DFT results

PBEsol+DMFT at 600 K, paramagnetic predicts that NiFeO(AsO4) [C2/c] (double counting: following, kelvin: 600) has a DMFT-calculated electronic gap of the paramagnet of 3.3 eV, a largest PM-state long-lived site magnetic moment along one axis calculated with DMFT of 4.7 Bohr magnetons and a largest DMFT instantaneous on-site magnetic moment (z component) of 4.75 Bohr magnetons.
DFT-PBE gives ScB2C2 [Pbam] a density of 3.25 g/cm³, a cohesive energy (E_coh) of 6.93 eV per atom and a density of states at the Fermi level of 0.20 per eV per atom. Experiment gives it a density of 3.35 g/cm³ (from unit cell).
r²SCAN+rVV10 predicts that Tl2RuCl6 [I4/mmm, no. 139] has a volume of 25.1 Å³/atom.
DFT-PBE gives Ruddlesden-Popper Sr3Cr2O7 [I4/mmm] a ΔE_f of -2.47 eV per atom.
DFT-PBE gives Rb2PbO3 [Cmcm] a density of 5.50 g/cm³, an E_hull (compound itself excluded from the hull) of 6 meV per atom and a cohesive energy (E_coh) of 3.49 eV per atom. When Rb2PbO3 (Pnma) is measured, the density is 5.69 g/cm³ (directly measured, not X-ray density).
r²SCAN+U+rVV10 gives WOI3 [P42/mnm] a magnetic moment of 0.00 μ_B/atom.
DFT-r2SCAN gives CuP2 [P21/c, no. 14] a density of 4.36 g/cm³, an E_hull (compound itself excluded from the hull) of -22 meV per atom and a cohesive energy (E_coh) of 3.73 eV per atom. Experimentally, CuP2 (P21/c) has a density of 4.2 g/cm³ (CuP2 type, 298 K).
DFT-r2SCAN predicts that V3Co5Ni4 [C2/m, no. 12] has a largest site-resolved magnetic moment of 1.44 Bohr magnetons, a magnetisation μ_0M of 0.28 T and an unsigned degree of spin polarisation at E_F of 61 %.
r²SCAN+rVV10 gives chalcopyrite CuGaS2 [I-42d, no. 122] a −ΔE_rxn for O2 uptake of 4.17 eV per molecule and a first-step gravimetric O2 capacity of 6.1 %.
DFT-r2SCAN gives NaMgBO3 [C2/m] a volume of 9.9 Å³/atom. In the lab, NaMgBO3 (C2/c) shows a volume of 10.02 Å³/atom (295 K, diffraction).
DFT-HSE06 gives clinopyroxene MgGeO3 [C2/c] a theoretical energy gap of 4.59 eV. As measured, MgGeO3 (Pbca) has an optical gap of 5.68 eV (polycrystal, 295 K, diffuse reflectance).
DFT-r2SCAN gives Cs2SiTe3O12 [R-3m, no. 166] a theoretical lowest direct bandgap of 1.65 eV.
r²SCAN+rVV10 gives Ce4BiO4Cl [Cmmm] a largest site-resolved magnetic moment of 0.91 Bohr magnetons, a magnetisation μ_0M of 0.22 T and an energy gain of the FM state over the most stable alternative spin configuration of 6 meV per magnetic atom.
DFT-PBE gives CdSiP2 chalcopyrite a ΔE_f of -0.23 eV per atom. In experiments on CdSiP2 (I-42d), the formation enthalpy is -108.8 kJ/mol.
DFT-HSE06 gives LiCr2O4 [P21/c] a bandgap calculated with the HSE06 hybrid functional of 0.00 eV.
r²SCAN+rVV10 gives CrTiF6 [R-3, no. 148] a largest site-resolved magnetic moment of 2.47 Bohr magnetons, a magnetisation μ_0M of 0.00 T and an energy gain of the FM state over the most stable alternative spin configuration of -2 meV per magnetic atom.
r²SCAN+D4 gives WTe2 [R3m] a magnetic moment of 0.00 μ_B/atom.
DFT-r2SCAN predicts that WCoP [P-62m, no. 189] has a volume of 12.0 Å³/atom.
DFT-r2SCAN gives Li2Au3Tl2 [P6/mmm] a density of 11.29 g/cm³, a cohesive energy (E_coh) of 2.72 eV per atom and a density of states at the Fermi level of 0.45 per eV per atom.
DFT-r2SCAN predicts that BaSrAlVO6 [F-43m, no. 216] has a magnetic moment of 0.00 μ_B/atom.
r²SCAN+U gives CsWCl4 [Cmcm] a largest site-resolved magnetic moment of 1.89 Bohr magnetons, a magnetisation μ_0M of 0.00 T and an energy gain of the FM state over the most stable alternative spin configuration of -46 meV per magnetic atom.
r²SCAN+rVV10 gives K2Na2TeO5 [C2, no. 5] a magnetic moment of 0.00 μ_B/atom.
DFT-r2SCAN gives CeGdNi4 [F-43m, no. 216] a density of 9.68 g/cm³, a cohesive energy (E_coh) of 4.75 eV per atom and a density of states at the Fermi level of 1.07 per eV per atom.
r²SCAN+rVV10 gives Li2ScInBr6 [C2/m] a volume of 26.5 Å³/atom.